Benchmark for HfSn2 (P6222)

Lattice constant c
- expt.: 7.599 Å (powder X-ray diffraction)
- expt.: 7.625 Å
- calculated, r2SCAN meta-GGA: 7.623 Å
- calculated, DFT (PBE): 7.698 Å
- calculated, DFT (PBEsol): 7.581 Å

Lattice constant a
- expt.: 5.487 Å
- expt.: 5.47 Å (powder X-ray diffraction)
- calculated, DFT (PBE): 5.533 Å
- calculated, r2SCAN meta-GGA: 5.511 Å
- calculated, DFT (PBEsol): 5.467 Å